VAu3 [Pm-3m] by DFT-PBEsol (remark: doubtful) -> DOS within ~0.4 eV of EF 1.007 states/eV per atom
AgBiBr6Cs2 double perovskite by PBEsol+D3 (remark: doubtful: it includes the strain energy of another functional's geometry) -> E_form -1.40 eV/atom
BNaO4Ti [No. 82], Na-site Sr (SrNa), 1 out of 5 by DD-r2SCANH (remark: doubtful) -> calculated largest eigenvalue gap in the neighborhood of the Fermi level 4.379 eV
Ba4Bi2S [No. 12] by WC -> E_form -1.22 eV/atom
AlLiP2S6, P-site Pb (PbP) in a sheet, 1 out of 8 by optB88-vdW (remark: doubtful: it includes the strain energy of another functional's geometry) -> ΔE_sub 3.00 eV
In22Pd3Sn2Y6 [No. 3], distant dopant pair by OFR2 -> DOS within ~0.4 eV of EF 0.406 states/eV per atom
MgW4Ir5 [P4/mmm], (110) surface, 5.9 Å film by HISS -> calculated energy band gap 0.00 eV
AgCu8NiPt2 [No. 10], neutral Ni antisite on the Pt site (NiPt), 24-site supercell, all Δμ = 0 relative to the elemental phases by PET-OMat-S (machine-learned potential) -> formation enthalpy 0.67 eV
Ag4Mg6Y [No. 187], Mg-site Au (AuMg) (4-fold site), 1 out of 18 by DFT-r2SCAN -> DOS within ~0.4 eV of EF 0.395 states/eV per atom
CsF6LaRb2 [No. 12], (010) surface plane, 10.5 Å thick by PET-MAD-S 1.6 (machine-learned potential) -> γ_surf 0.27 J/m^2
InPd4Sc2Y [No. 166] by r2SCAN+D3(BJ) -> E_form -0.88 eV/atom
MoSe8TiZr2 [No. 12], 2D slab, layer number N = 1 by DFT-HSE06 (remark: doubtful) -> WF 5.40 eV
BaS2 [C2/c], (010) surface, 7.0 Å film by SCAN -> IP 3.54 eV
Cs2H2Pd [No. 139], Cs-site Ba (BaCs), 1 out of 10 by DFT-r2SCAN -> calculated largest eigenvalue gap in the neighborhood of the Fermi level 1.589 eV, calculated E_LUMO − E_HOMO 0.000 eV
V2OH2F2 [C2/c] by DFT-r2SCAN (remark: doubtful: two programs disagree under PBEsol) -> harmonic average of the effective mass of holes over crystal directions 3.820 m_0
CoGeIrTi [No. 119] by vdW-DF-cx -> calculated energy band gap 0.00 eV
delafossite AgInO2, Ag-site Al (AlAg), 1 out of 16 by DFT-PBEsol (remark: doubtful) -> ΔE_sub -1.83 eV
MgSe4V2 [No. 12] by DFT-PBEsol -> smallest interatomic separation 2.441 Å
Au6Cu5 [No. 71] by DFT-r2SCAN -> unit-cell parameter a 4.067 Å, unit-cell parameter b 6.808 Å, lattice constant c 12.15 Å, ρ_calc 14.80 g cm⁻³, average nearest-neighbor distance ⟨dNN⟩ 2.635 Å, smallest interatomic separation 2.608 Å
CsK2Sb [Fm-3m], (110) surface, 12.1 Å film by DFT-PBEsol -> γ_surf 0.27 J/m^2
Al6TaV [No. 123], Al-site Ge (Ge_Al) (next to 8 Al and 4 V), with 8.33% germanium by mBEEF -> DOS within ~0.4 eV of EF 0.309 states/eV per atom
Ti2VCN2 [I4mm], B substituting for C, 1 in 5 by DFT-r2SCAN -> ΔE_sub 1.02 eV
ordered Ba0.25Ca0.75Al2 [No. 8], neutral Ca self-interstitial (Ca_i), calculated in a cell of 36 atoms by DFT-PBEsol -> DOS within ~0.4 eV of EF 0.507 states/eV per atom
Co4MnNi8 [No. 12], (100) surface plane, 7.8 Å thick by DFT-PBEsol -> magnetic moment 1.19 μB/atom
Ba2CdF2Se2 [No. 115], neutral Se-site vacancy (VSe), 28-site supercell, all Δμ = 0 relative to the elemental phases by DFT-HSE06 (remark: doubtful: it includes the strain energy of another functional's geometry) -> formation enthalpy 3.28 eV
Au3Ba2 [No. 63] by PET-OMAD-S (machine-learned potential) -> B0 39 GPa
Ge2Ru2Sr [No. 139], (101) surface plane, 11.9 Å thick by DFT-r2SCAN -> WF 4.53 eV
Hf3S4Te2 [No. 156], neutral Hf-site vacancy (VHf) (site 3 of 3), 36-site supercell, all Δμ = 0 relative to the elemental phases by rVV10 (remark: doubtful: the cell, or its vacuum, may be too small for this result) -> formation enthalpy 4.05 eV
orthorhombic-I O2Zr, (010) surface plane, 10.0 Å thick by DFT-r2SCAN -> calculated lowest direct bandgap 4.178 eV [measured: bulk O2Zr (monoclinic, P21/c): smallest direct gap = 5.3 eV (electron energy loss spectroscopy)]
Cu4Ni, (110) thin film, approximately 8 Å thick, {210} in cubic notation, with ruthenium replacing the outermost copper by DFT-HSE06 -> magnetic moment 0.65 μB/atom
As3Ga5In2P4 [No. 8], neutral P-site vacancy (VP) (site 3 of 4), 28-site supercell, all Δμ = 0 relative to the elemental phases by DFT (LDA) (remark: doubtful: it includes the strain energy of another functional's geometry) -> formation enthalpy 3.56 eV
Al4CuNi5 [No. 123], (110) surface plane, 4.1 Å thick by DFT-PBEsol -> DOS within ~0.2 eV of EF 0.633 states/eV per atom